First-principles data

formula & space group & case & functional & result & measured \\
\hline
MoReS3Se & P3m1 & -1.5% biaxial strain in the (0001) plane & r2SCAN & DOS within ~0.2 eV of E$_F$ 0.334 states/eV per atom & - \\
hexagonal Pt$_2$Si$_3$ & P6$_3$/mmc & +1.6% biaxial strain in the (0001) plane & LAK & DOS within ~0.2 eV of E$_F$ 0.259 states/eV per atom & - \\
monoclinic NbPtSe$_4$ & P2/m & at 8 GPa & r2SCAN+D3(BJ) & DOS within ~0.2 eV of E$_F$ 0.596 states/eV per atom & - \\
hexagonal TaNbN$_2$ & P$\bar{6}$m2 & - & LDA & DOS within ~0.2 eV of E$_F$ 0.197 states/eV per atom; Fermi-surface average of v$_F$ 4.330 10⁵ m/s & - \\
VSe$_2$ (vanadium(IV) selenide) & - & sheet & PBEsol & DOS within ~0.2 eV of E$_F$ 0.574 states/eV per atom; spin polarisation near the Fermi level -12.41 %; maximum site-projected spin moment 0.506 Bohr magnetons & - \\
tetragonal CdAlS$_2$F & P4/mmm & - & revPBE & DOS within ~0.2 eV of E$_F$ 0.154 states/eV per atom & - \\
TiTa2Nb2N5 & R3m & at 12 GPa & revPBE & DOS within ~0.2 eV of E$_F$ 0.437 states/eV per atom & - \\
rhombohedral Hg$_2$AsF & R$\bar{3}$m & at 10 GPa & PW91 & DOS within ~0.2 eV of E$_F$ 0.232 states/eV per atom; Fermi-surface average of v$_F$ 6.958 10⁵ m/s & - \\
cubic CoNiAl & F$\bar{4}$3m & on the lattice of CoCuAl & LAK & DOS within ~0.2 eV of E$_F$ 1.213 states/eV per atom; Fermi-surface average of v$_F$ 2.594 10⁵ m/s; spin polarisation near the Fermi level -68.63 %; maximum site-projected spin moment 2.064 Bohr magnetons & - \\
hexagonal Ag$_2$P & P6/mmm & - & PBE & DOS within ~0.2 eV of E$_F$ 0.387 states/eV per atom; Fermi-surface average of v$_F$ 7.450 10⁵ m/s & - \\
Heusler Ni$_2$MnIn & - & -2.4% biaxial strain in the (001) plane, other dimensions held & PBE & DOS within ~0.2 eV of E$_F$ 0.669 states/eV per atom; Fermi-surface average of v$_F$ 4.557 10⁵ m/s; spin polarisation near the Fermi level -33.89 %; maximum site-projected spin moment 3.382 Bohr magnetons; strain energy per atom 15.62 meV per atom; average in-plane normal stress (+ tensile, − compressive) -7.747 GPa & unstrained Ni2MnIn (Fm-3m): ordered moment 3.7 μB (for Mn, 15 K, XMCD) \\
ReSSe & - & sheet & LDA & DOS within ~0.2 eV of E$_F$ 0.676 states/eV per atom & - \\
orthorhombic Ta$_3$AlC$_4$ & Cmmm & - & PBEsol & DOS within ~0.2 eV of E$_F$ 0.278 states/eV per atom & - \\
rhombohedral Hf$_4$WC$_5$ & R$\bar{3}$m & - & PBEsol & DOS within ~0.2 eV of E$_F$ 0.205 states/eV per atom & - \\
trigonal ZrMoN$_2$ & P$\bar{3}$m1 & on the lattice of NbMoN2 & LDA & DOS within ~0.2 eV of E$_F$ 0.282 states/eV per atom & - \\
trigonal CoMg$_2$ & P$\bar{3}$m1 & - & PBE & DOS within ~0.2 eV of E$_F$ 0.585 states/eV per atom; spin polarisation near the Fermi level -33.53 %; maximum site-projected spin moment 1.338 Bohr magnetons & - \\